{"formula": "PbCdSeTe", "sg": "R3m, #160", "xc": "r2SCAN meta-GGA", "lattice constant a [Å]": 4.330, "lattice constant c [Å]": 21.19}
{"formula": "ordered Ga0.6Al0.4N", "sg": "R3m, #160", "xc": "r2SCAN meta-GGA", "lattice constant a [Å]": 3.147, "lattice constant c [Å]": 38.56}
{"formula": "PbSrHfTiO6", "sg": "Pmm2", "xc": "GGA-PBEsol", "lattice constant a [Å]": 5.616, "lattice constant b [Å]": 5.639, "lattice constant c [Å]": 4.154}
{"formula": "Nb-Fe-Co-Cu compound NbFeCo3Cu3", "sg": "P-4m2, #115", "case": "Zn_Co center (next to 4 Co, 4 Cu and 4 Nb), dopant: Zn, 8.33%", "xc": "GGA-PBEsol", "lattice constant a [Å]": 3.622, "lattice constant c [Å]": 7.149, "mean distance from the doped site to its 12 nearest neighbours [Å]": 2.614, "change in volume per atom [%]": 1.101}
{"formula": "SnSi4C2Ge3", "sg": "Cm, #8", "xc": "r2SCAN meta-GGA", "lattice constant a [Å]": 12.22, "lattice constant b [Å]": 3.660, "lattice constant c [Å]": 9.004}
{"formula": "GeSi2N4", "sg": "P21/m", "case": "Bi substituting for Si (site 1 of 2), 1 in 8", "xc": "GGA-PBEsol", "lattice constant a [Å]": 7.844, "lattice constant b [Å]": 3.043, "lattice constant c [Å]": 7.791, "mean distance from the doped site to its 4 nearest neighbours [Å]": 2.111, "change in volume per atom [%]": 5.635}
{"formula": "magnesium cadmium zinc oxide (Mg2CdZnO4)", "sg": "P3m1, #156", "xc": "GGA-PBE", "lattice constant a [Å]": 3.368, "lattice constant c [Å]": 10.90, "density [g/cm³]": 4.506, "mean distance to the nearest neighbour [Å]": 2.015, "shortest distance between two atoms [Å]": 1.980}
{"formula": "baddeleyite-type NbNO", "sg": "P2_1/c, #14", "xc": "GGA-PBEsol", "lattice constant a [Å]": 4.952, "lattice constant b [Å]": 5.017, "lattice constant c [Å]": 5.168, "density [g/cm³]": 6.455, "mean distance to the nearest neighbour [Å]": 2.004, "β of the conventional cell [°]": 99.96, "expt.": "a = 4.97, b = 5.033, c = 5.193 Å (298 K, X-ray diffraction, on the paper's own axes)"}
{"formula": "HfZrCN", "sg": "R3m, #160", "case": "P_C center, site fraction 1/7", "xc": "GGA-PBE", "lattice constant a [Å]": 3.305, "lattice constant c [Å]": 16.18, "mean distance from the doped site to its 6 nearest neighbours [Å]": 2.472, "change in volume per atom [%]": 3.086}
{"formula": "In3Ga3As5Sb", "sg": "P3m1, #156", "xc": "r2SCAN meta-GGA", "lattice constant a [Å]": 4.217, "lattice constant c [Å]": 20.80}
{"formula": "Mg3S2Se", "sg": "P3m1, #156", "case": "As_S center (site 2 of 2), site fraction 1/8", "xc": "DFT-LDA", "lattice constant a [Å]": 4.031, "lattice constant c [Å]": 10.00, "mean distance from the doped site to its 4 nearest neighbours [Å]": 2.572, "change in volume per atom [%]": 1.749}
{"formula": "Ge11Si3", "sg": "P1", "case": "Sb substituting for Ge (site 6 of 11), 1 in 22", "xc": "r2SCAN meta-GGA", "lattice constant a [Å]": 4.022, "lattice constant b [Å]": 6.956, "lattice constant c [Å]": 11.96, "mean distance from the doped site to its 4 nearest neighbours [Å]": 2.643, "change in volume per atom [%]": 2.799}
{"formula": "In2Ga3AsSb4", "sg": "Cm, #8", "case": "Ge_In center (next to 2 As and 2 Sb), dopant: Ge, 16.7%", "xc": "r2SCAN meta-GGA", "lattice constant a [Å]": 14.53, "lattice constant b [Å]": 4.408, "lattice constant c [Å]": 10.72, "mean distance from the doped site to its 4 nearest neighbours [Å]": 2.640, "change in volume per atom [%]": -0.041}
{"formula": "Ru-Cu-Al compound RuCu2Al6", "sg": "P-3m1, #164", "case": "Mn_Cu center, site fraction 1/8", "xc": "GGA-PBEsol", "lattice constant a [Å]": 4.051, "lattice constant c [Å]": 10.19, "mean distance from the doped site to its 8 nearest neighbours [Å]": 2.494, "change in volume per atom [%]": 0.306}
{"formula": "melilite-type La2Si3N4O3", "xc": "GGA-PBEsol", "lattice constant a [Å]": 7.768, "lattice constant c [Å]": 5.101, "density [g/cm³]": 5.030, "mean distance to the nearest neighbour [Å]": 1.818, "shortest distance between two atoms [Å]": 1.656, "expt.": "a = 7.89, c = 5.11 Å"}
{"formula": "InGaSe2", "sg": "P4/mmm", "xc": "GGA-PBE", "lattice constant a [Å]": 4.074, "lattice constant c [Å]": 5.741}
{"formula": "Au-In-Sn-Bi compound Au2InSnBi2", "sg": "R3m, #160", "xc": "GGA-PBEsol", "lattice constant a [Å]": 4.719, "lattice constant c [Å]": 24.44}
{"formula": "rock-salt niobium monocarbide", "case": "Ta_Nb center, site fraction 1/16", "xc": "r2SCAN meta-GGA", "lattice constant a [Å]": 4.480, "mean distance from the doped site to its 6 nearest neighbours [Å]": 2.226, "change in volume per atom [%]": -0.047}
{"formula": "HfC (hafnium carbide)", "case": "(110) film, ~10 Å thick", "xc": "DFT-LDA", "lattice constant a [Å]": 3.238, "lattice constant b [Å]": 4.579, "mean distance to the nearest neighbour [Å]": 2.200, "height between the outermost atoms [Å]": 7.927}
{"formula": "TaNbCN", "sg": "P3m1, #156", "case": "P_C center, dopant: P, 25%", "xc": "GGA-PBEsol", "lattice constant a [Å]": 3.059, "lattice constant c [Å]": 5.573, "mean distance from the doped site to its 6 nearest neighbours [Å]": 2.353, "change in volume per atom [%]": 5.707}
{"formula": "ordered CdS0.5Se0.5", "sg": "P3m1, #156", "xc": "GGA-PBE", "lattice constant a [Å]": 4.292, "lattice constant c [Å]": 7.007}
{"formula": "InBi (indium bismuthide)", "case": "(100) film, ~12 Å thick", "xc": "GGA-PBEsol", "lattice constant a [Å]": 4.884, "lattice constant b [Å]": 4.910, "mean distance to the nearest neighbour [Å]": 3.081, "height between the outermost atoms [Å]": 9.556}
{"formula": "titanium vanadium oxide (Ti3VO8)", "sg": "Pm, #6", "case": "Cl_O center (site 3 of 8), site fraction 1/16", "xc": "GGA-PBE", "lattice constant a [Å]": 6.004, "lattice constant b [Å]": 3.774, "lattice constant c [Å]": 8.932, "mean distance from the doped site to its 2 nearest neighbours [Å]": 2.415, "change in volume per atom [%]": 0.491}
{"formula": "ordered Ta0.5Nb0.5C", "sg": "R-3m, #166", "case": "Sc_Ta center, site fraction 1/8", "xc": "r2SCAN meta-GGA", "lattice constant a [Å]": 3.169, "lattice constant c [Å]": 31.02, "mean distance from the doped site to its 6 nearest neighbours [Å]": 2.272, "change in volume per atom [%]": 0.396}